compound; space group; system; functional; result; expt.
hexagonal Hf5Pb; P-62m; -; r2SCAN; "density 13.58 g/cm³; cohesive energy 5.77 eV/atom; states at Fermi level 0.93 per eV per atom"; -
cubic BaF2; -; gap: HSE06, wavelength: 220, thickness: 500; r²SCAN with independent particles and HSE06's gap, at 220 nm; "refractive index at 220 nm, if that lies below the direct gap 1.57; birefringence at 220 nm, if that lies below the direct gap 0.000"; -
cubic perovskite NaMgH3; -; -; r2SCAN; "density 1.49 g/cm³; energy above competing phases 18 meV/atom; cohesive energy 2.24 eV/atom"; -
xenotime-type LaPO4; -; -; G0W0 from r²SCAN; calculated excess of the least direct gap over the band gap by G0W0, before the exciton 0.00 eV; -
monoclinic AgAu2I3; C2/m; -; r²SCAN+rVV10; magnetic moment 0.00 μB per atom; -
CrMoCl6; R-3; -; PBE; "density 3.36 g/cm³; energy above competing phases 137 meV/atom; cohesive energy 3.31 eV/atom"; -
Mg5O4F2; P-3m1; -; r²SCAN+rVV10; formation energy -3.22 eV per atom; -
orthorhombic Ti3In; Pmmn; -; r2SCAN; "shear modulus 57 GPa; Young's modulus 146 GPa"; -
CsGd(SO4)2; R32; -; r2SCAN; "largest atomic moment 6.87 μB; magnetisation 0.40 T; lead of parallel spins over the best other order 0.0 meV per magnetic atom"; -
triclinic PbTa(BF4)F6; P1; -; r²SCAN+rVV10; volume 13.8 Å³ per atom; -
Sn2SI2; C2/m; -; an optimally tuned hybrid (PBE-based, with a spin-orbit correction); calculated excess of the least direct gap over the band gap, by the optimally tuned hybrid 0.12 eV; -
rhombohedral Y9Ni2As5Se4; R-3m; -; r2SCAN; "density 5.95 g/cm³; energy above competing phases 27 meV/atom; cohesive energy 5.30 eV/atom; states at Fermi level 0.39 per eV per atom"; -
hexagonal VFeB; P-62m; NM calculation; PBE; formation energy -0.57 eV per atom; -
orthorhombic NaLi2MgF5; Cmcm; -; r2SCAN; formation energy -3.31 eV per atom; -
monoclinic BiB3O6; C2; -; HSE06; calculated least direct gap 5.84 eV; -
KNa(NO3)2; R3; no spin; r²SCANh; "calculated least direct gap 4.62 eV; density 2.21 g/cm³"; -
tetragonal KCeSe4; P4/nbm; -; r2SCAN; magnetic moment 0.17 μB per atom; -
tetragonal LiCuGa2Te4; I-42m; -; r²SCAN+rVV10; "density 5.37 g/cm³; energy above competing phases 23 meV/atom; cohesive energy 3.22 eV/atom"; -
perovskite LuGaO3; Pnma; -; DD-r²SCANH with spin-orbit coupling; calculated band gap 6.85 eV; -
BaSiO3; P212121; -; PBE; formation energy -2.97 eV per atom; formation enthalpy = -1623.6 kJ/mol, or -3.3655 eV/atom (298 K)
CuScS2; P3m1; -; r²SCAN+D3; volume 17.8 Å³ per atom; volume = 18.40 Å³/atom (diffraction)
tetragonal CdPdCl4; P-421m; -; HSE06; calculated least direct gap 1.97 eV; -
orthorhombic Na2Co2O5; Ccc2; -; r2SCAN; "density 2.83 g/cm³; energy above competing phases 146 meV/atom; cohesive energy 4.14 eV/atom"; -
orthorhombic K2CuCl3; Pnma; -; r²SCAN+rVV10; "energy to give off Cl2 2.58 eV per molecule; mass that the first step gives off as Cl2 14.3 %"; -